First-principles data

Li2HgSiTe4 (I-42m); PBEsol (remark: without LO-TO splitting); highest optical phonon frequency at Γ 375 cm⁻¹
wurtzite BeO (P63mc), +3.38% shear strain between [0001] and [11-20]; PBEsol (remark: without LO-TO splitting); highest optical phonon frequency at Γ 873 cm⁻¹ [experiment: unstrained BeO (bromellite, P63mc): highest zone-centre phonon 1097 cm⁻¹ (Raman)]
fluorite-type NiSi2; revPBE (remark: without LO-TO splitting); highest optical phonon frequency at Γ 313 cm⁻¹
rhombohedral Lu2O3 (lutetium oxide) (R3m); PBEsol (remark: without LO-TO splitting); highest optical phonon frequency at Γ 595 cm⁻¹ [experiment: Lu2O3 (Ia-3): highest zone-centre phonon 612 cm⁻¹ (Raman)]
CdCl2-type NiCl2 (R-3m); rev-vdW-DF2 (remark: without LO-TO splitting); highest optical phonon frequency at Γ 261 cm⁻¹
monoclinic Co-Cu compound CoCu3 (C2/m); PET-OMat-S (machine-learned potential) (remark: without LO-TO splitting); highest optical phonon frequency at Γ 267 cm⁻¹
anatase-type ZrO2 (I41/amd), -3% biaxial strain in the (110) plane; PBEsol (remark: without LO-TO splitting); highest optical phonon frequency at Γ 629 cm⁻¹ [experiment: unstrained ZrO2 (monoclinic, P21/c): highest zone-centre phonon 753 cm⁻¹ (powder, Raman spectroscopy)]
dhcp Al (P63/mmc), +2% biaxial strain in the (0001) plane; r2SCAN (remark: without LO-TO splitting); highest optical phonon frequency at Γ 350 cm⁻¹
Pd2InSn (P4/mmm); PET-OMat-S (machine-learned potential) (remark: without LO-TO splitting); highest optical phonon frequency at Γ 147 cm⁻¹
trigonal Te; PBEsol (remark: without LO-TO splitting); highest optical phonon frequency at Γ 126 cm⁻¹ [experiment: highest zone-centre phonon 142 cm⁻¹ (Raman)]
rhombohedral As2Te2S (R3m); PBE+D3(BJ) (remark: without LO-TO splitting); highest optical phonon frequency at Γ 230 cm⁻¹
trigonal ordered Sn0.25Si0.75 (P3m1); PET-OMAD-S (machine-learned potential) (remark: without LO-TO splitting); highest optical phonon frequency at Γ 443 cm⁻¹
tetragonal BaTiO3, +1.2% uniaxial strain along [001]; SevenNet-0+D3(BJ) (machine-learned potential) (remark: without LO-TO splitting); highest optical phonon frequency at Γ 568 cm⁻¹ [experiment: unstrained BaTiO3 (P4mm): highest zone-centre phonon 515 cm⁻¹ (single crystal, Raman)]
TlKPb2I6 (P4/mmm), on the lattice of CsKPb2I6; PBEsol (remark: without LO-TO splitting); highest optical phonon frequency at Γ 122 cm⁻¹
hexagonal LaB2 (lanthanum boride) (P6/mmm); PBE (remark: without LO-TO splitting); highest optical phonon frequency at Γ 595 cm⁻¹
B2 RuAl; r2SCAN (remark: without LO-TO splitting); highest optical phonon frequency at Γ 323 cm⁻¹
NaTl-type LiAl; LDA (remark: without LO-TO splitting); highest optical phonon frequency at Γ 392 cm⁻¹
WMoS2Te2, free-standing 2D crystal; PET-OMat-S (machine-learned potential) (remark: without LO-TO splitting); highest optical phonon frequency at Γ 408 cm⁻¹
tetragonal ordered AlAs0.4Sb0.6 (I-4m2); SevenNet-l3i5 (machine-learned potential) (remark: without LO-TO splitting); highest optical phonon frequency at Γ 331 cm⁻¹
2H-SiC (P63mc), +1.5% biaxial strain in the (0001) plane; PBE (remark: without LO-TO splitting); highest optical phonon frequency at Γ 803 cm⁻¹ [experiment: unstrained SiC (3-layer polytype, F-43m): highest zone-centre phonon 795 cm⁻¹ (Raman)]
MnRu4 (R-3m); MACE-MPA-0 (machine-learned potential) (remark: without LO-TO splitting); highest optical phonon frequency at Γ 183 cm⁻¹
orthorhombic MnSnO4 (manganese tin oxide) (Cmmm); PBE (remark: without LO-TO splitting); highest optical phonon frequency at Γ 731 cm⁻¹
anatase TiO2 (I41/amd); GFN1-xTB (tight binding) (remark: without LO-TO splitting); highest optical phonon frequency at Γ 536 cm⁻¹ [experiment: highest zone-centre phonon 639 cm⁻¹ (anatase, powder, Raman)]
3R-MoS2; PET-OMat-S+D3(BJ) (machine-learned potential) (remark: without LO-TO splitting); highest optical phonon frequency at Γ 452 cm⁻¹ [experiment: MoS2 (P63/mmc): highest zone-centre phonon 470 cm⁻¹ (300 K, infrared reflectivity)]